Simulation summary

| Formula | Space group | Functional | Remark | E<sub>f</sub> [eV per atom] | measured |
|---|---|---|---|---|---|
| Zn2ZrSn3O10 | Cm | r2SCAN | - | -2.07 | - |
| Ca1 La4 Zn5 | P4/mmm | BLYP | doubtful: it includes the strain energy of another functional's geometry | -0.30 | - |
| ScInW2O8 | P-3m1 | PBEsol | - | -2.31 | - |
| C2 Hf4 N3 Nb1 | Cm | HSE06 | doubtful: it includes the strain energy of another functional's geometry | -1.43 | - |
| RbSb2 | C2/m | HSE06 | doubtful: it includes the strain energy of another functional's geometry | -0.36 | - |
| monoclinic barium orthotitanate | - | optB88-vdW | doubtful: it includes the strain energy of another functional's geometry | -3.36 | formation enthalpy = -2243 kJ/mol |
| Ag3 K1 Te2 | C2/m | TM | doubtful: it includes the strain energy of another functional's geometry | -0.36 | - |
| Ga2 Hf3 Ru4 Sc3 | I4/mmm | PET-OMAD-S (machine-learned potential) | - | -0.66 | - |
| Zr4RuOs3Fe4Sn4 | P-43m | PET-OMat-S (machine-learned potential) | - | -0.26 | - |
| Ag1 Au1 Pd1 Sn1 | F-43m | BEEF-vdW | doubtful: it includes the strain energy of another functional's geometry | -0.17 | - |
| Co1 Cu2 Pt3 | Pmm2 | PET-OMat-S (machine-learned potential) | - | -0.03 | - |
| BaPd2Ag4 | I4/mmm | LDA | doubtful: it includes the strain energy of another functional's geometry | -0.15 | - |